Compound & Space group & Case & Functional & Remark & Result & lab value \\
\hline
YInO$_3$ (yttrium indium oxide) & Pnma & under biaxial strain of +0.8% in the (010) plane & DFT-PBEsol & - & mean atomic volume 12.9 Å³/atom & unstrained YInO3 (P63cm): volume 13.86 Å³/atom (diffraction) \\
Sr$_3$CaSO$_3$ & Pm$\bar{3}$m & - & DFT-PBEsol & - & mean atomic volume 19.1 Å³/atom & - \\
Ca3Mg3N4 & C2 & - & DFT-PBEsol & - & ΔE$_f$ -0.76 eV atom⁻¹ & - \\
VFeO$_3$ & R3c & - & DFT-PBEsol & doubtful & near-Fermi-level density of states (DOS, window half-width ≈ 0.4 eV) 0.592 states/eV per atom; spin polarization near the Fermi level -89.38 %; Voigt–Reuss–Hill shear modulus 54.02 GPa; aggregate Young's modulus Y (VRH) 149.8 GPa; largest on-site spin moment 3.477 μB; energy of mixing ΔE$_{mix}$ (reference states: Fe$_2$O$_3$ and V$_2$O$_3$, both in space group R$\bar{3}$c) -20.88 meV atom⁻¹ & - \\